{"compound": "Cr2UO6", "space_group": "Fddd, no. 70", "method": "r2SCAN+rVV10", "largest atomic moment [μB]": 2.25, "magnetisation [T]": 0.00, "lead of parallel spins over the best other order [meV per magnetic atom]": -98}
{"compound": "gadolinium chromate(V)", "space_group": "I41/a, no. 88", "method": "r2SCAN+U", "remark": "the magnetic order is undecided", "largest atomic moment [μB]": 6.90, "magnetisation [T]": 1.28, "lead of parallel spins over the best other order [meV per magnetic atom]": 0.0, "observed": "GdCrO4 (I41/amd): ordered moment = 6.8 μB (for Gd, 2 K, neutron powder diffraction), saturation moment per atom = 1.312 μB (powder, 4 K, SQUID magnetometry at 9 T)"}
{"compound": "Sc2WO5", "space_group": "C2/c, no. 15", "method": "r2SCAN+U", "largest atomic moment [μB]": 0.93, "magnetisation [T]": 0.24, "lead of parallel spins over the best other order [meV per magnetic atom]": 1}
{"compound": "CaMnTeO6", "space_group": "P312, no. 149", "method": "r2SCAN+U", "largest atomic moment [μB]": 2.61, "magnetisation [T]": 0.00, "lead of parallel spins over the best other order [meV per magnetic atom]": -1}